Simulation summary

Q: What does GW (G0W0@PBE) give for AlAsO4 (I-4) (under uniaxial strain of -3% in the [001] direction)?
A: The theoretical band gap Eg is 7.67 eV.

Task: estimate the GW (G0W0@PBEsol) result for MgZnO2 (R-3m).
Answer: theoretical band gap Eg 4.56 eV
In the lab, Mg0.5Zn0.5O (alloy) shows a band gap of 4.5 eV (film).

Task: estimate the GGA-PBEsol result for ordered CdSe0.5Te0.5 (C222) (P-4m2-type ordering).
Answer: theoretical band gap Eg 0.40 eV

Q: What does r²SCAN give for Al5InSb4As2 (Cm)?
A: The theoretical band gap Eg is 0.90 eV.

Q: What does GGA-PBE give for intermetallic CuAuSn (I4/mmm) (biaxial ε∥ = -4.5%, (110) plane)?
A: The theoretical band gap Eg is 0.00 eV.

Q: What does GGA-PBEsol give for FeSi-type RuSi (P213) (-1.5% biaxial strain in the (001) plane) (remark: doubtful: the gap is so narrow that the bands may be crossed or inverted)?
A: The theoretical band gap Eg is 0.10 eV.
As measured, unstrained RuSi (P213) has a band gap of 0.31 eV (activated resistivity).

Task: estimate the revTPSS result for vanadium zirconium niobium silicide (VZr2NbSi4) (Pmmm).
Answer: theoretical band gap Eg 0.00 eV

Task: estimate the GGA-PBEsol result for příbramite (CuSbSe2) (Pnma) (+3% biaxial strain in the (001) plane).
Answer: theoretical band gap Eg 0.34 eV
Measurements on CuSbSe2 (Pnma) find an optical gap of 1.04 eV (taken as an indirect gap, at an unstated temperature, by diffuse reflectance, on a powder).